LuBiO2 (R-3m) | r²SCAN | density 9.86 g/cc | energy relative to the most stable decomposition products 114 meV/atom | crystal binding energy relative to isolated atoms 5.64 eV atom⁻¹ | Fermi-level density of states 0.11 per eV per atom
WRe2N (P-3m1) | r²SCAN | volume per atom 12.5 Å³ per atom
Ni2RhIr2 (Cmcm) | r²SCAN (remark: the magnetic order is undecided) | maximum local moment m_max 0.72 μB | spontaneous magnetization 0.45 T | abs(P(E_F)) 27 % | magnetic energy difference ΔE = E_other − E_FM (lowest-energy other order) 2 meV per magnetic atom
Y2Cu3Zn14 (R-3m), (0001) facet | r²SCAN | surface energy 1.30 J m⁻²
CuMn3Te4 (P-43m) | r²SCAN | volume per atom 29.7 Å³ per atom
Ta3Ru (Fm-3m), spin-orbit: if heavy | the Boltzmann equation for a metal (on r²SCAN's electron-phonon coupling, with PBEsol's spin-orbit correction) | phonon contribution to the electrical resistivity at 300 K at the r2SCAN level, with any spin-orbit coupling (SOC) correction included 10.18 μΩ cm | ρ_ph(300 K) along the best-conducting direction (r2SCAN, SOC-corrected where applicable) 10.18 μΩ cm | maximum-to-minimum directional resistivity ratio from r2SCAN with any spin-orbit coupling correction 1.00 | electron mean free path λ at 300 K (r2SCAN, with any SOC correction) 12.4 nm | τ_Drude (300 K, r2SCAN, SOC-corrected where applicable) 16.4 fs | line resistivity at 8 nm linewidth and 300 K (square cross-section, r2SCAN with any spin-orbit coupling correction) 28.5 μΩ cm
thortveitite-type scandium pyrosilicate | r²SCAN, of the electrons alone, at long wavelengths | double refraction 0.077 | refractive index 1.826 [experimental value: refractive index = 1.756 (thortveitite, single crystal, at 589 nm, least principal value)]
rutile-type ruthenium oxide | time-dependent r²SCAN | energy of the dominant peak in the electron energy-loss spectrum from time-dependent DFT 31.5 eV
NaCuGa2Te4 (I-42m) | r²SCAN | ΔH_f -0.45 eV atom⁻¹
Al2VS4 (R-3m) | r²SCAN+rVV10 | density 2.78 g/cc | energy relative to the most stable decomposition products 19 meV/atom | crystal binding energy relative to isolated atoms 4.80 eV atom⁻¹
WRh (P4/mmm) | r²SCAN | density 16.28 g/cc | energy relative to the most stable decomposition products 40 meV/atom | crystal binding energy relative to isolated atoms 6.86 eV atom⁻¹ | Fermi-level density of states 0.44 per eV per atom
MoRuP8 (P-31c), spin-restricted | r²SCAN | volume per atom 15.1 Å³ per atom
ZnAu2O2 (I4/mmm) | r²SCAN | calculated minimum direct energy gap 1.04 eV
magnesium wolframate (MgWO4) (P-1) | r²SCAN+U | ΔH_f -2.57 eV atom⁻¹ [experimental value: MgWO4 (P2/c): formation enthalpy = -345.2 kcal/mol (298 K)]
TiGe3O8 (Cmmm), temperature: 300 | Boltzmann equation in r²SCAN | average κ_L at 300 K (BTE, r2SCAN) 23.64 W m⁻¹ K⁻¹ | r2SCAN phonon thermal conductivity κ_ph in the direction of poorest heat conduction at 300 K 20.7 W m⁻¹ K⁻¹ | highest-to-lowest directional ratio of lattice thermal conductivity κ_l at 300 K obtained by solving the BTE with r2SCAN force constants 1.42 | r2SCAN BTE mode-averaged phonon linewidth normalized by frequency at 300 K 1.41 % | Wigner coherence term as a fraction of the total lattice thermal conductivity at 300 K (r2SCAN, Boltzmann transport) 2.67 %
Ba3Hf2O7 (I4/mmm) | r²SCAN (remark: without LO-TO splitting) | highest Γ-point phonon frequency 673 1/cm
Co2CrRh3S8 (R-3m) | HSE06 | calculated band gap 1.45 eV
CsEr2TaW2O12 (C2/c) | PBE0 (remark: 4f levels left out) | calculated minimum direct energy gap 6.59 eV
half-Heusler MnPtSb | r²SCAN | G-modulus 35 GPa | Young's modulus (Y) 96 GPa
alpha-PbO2-type magnesium difluoride | a learned potential, harmonic, on a structure that the potential relaxed and DFT didn't | MLIP-predicted lowest ω_opt(Γ) (< 0 if imaginary) 151 1/cm | highest zone-centre mode wavenumber from an ML force field neglecting LO/TO splitting 538 1/cm | lowest phonon frequency at cell-doubling wavevectors from a machine-learning potential (negative if imaginary) 122 1/cm | largest imaginary phonon frequency from a machine-learning potential (given as negative, 0 if none) 0 1/cm | phonon ω_max (MLIP) 640 1/cm | average vibrational frequency calculated with a machine-learned force field 335 1/cm [experimental value: MgF2 (P42/mnm): highest zone-centre phonon = 515 cm⁻¹ (polarized Raman scattering at room temperature)]
CuGaGe2P4 (I-42m) | HSE06 | ΔH_f -0.23 eV atom⁻¹
Ti3VB4CO (R3m) | r²SCAN | ΔH_f -1.32 eV atom⁻¹
Mn3FeAs4 (P-3m1) | r²SCAN | ΔH_f -0.33 eV atom⁻¹
LiGaAl2O5 (Ima2) | r²SCAN | largest squared coupling factor of the longitudinal thickness mode 8.5 % | maximum longitudinal piezoelectric strain coefficient 8.0 pC/N | piezoelectric coefficient e_33 along the direction of its maximum 1.19 C/m2 | maximum effective transverse piezoelectric coefficient e31,f 0.80 C/m2 | largest g_33 over all crystal orientations 89.4 mV m/N | hydrostatic piezoelectric coefficient d_h 6.2 pC/N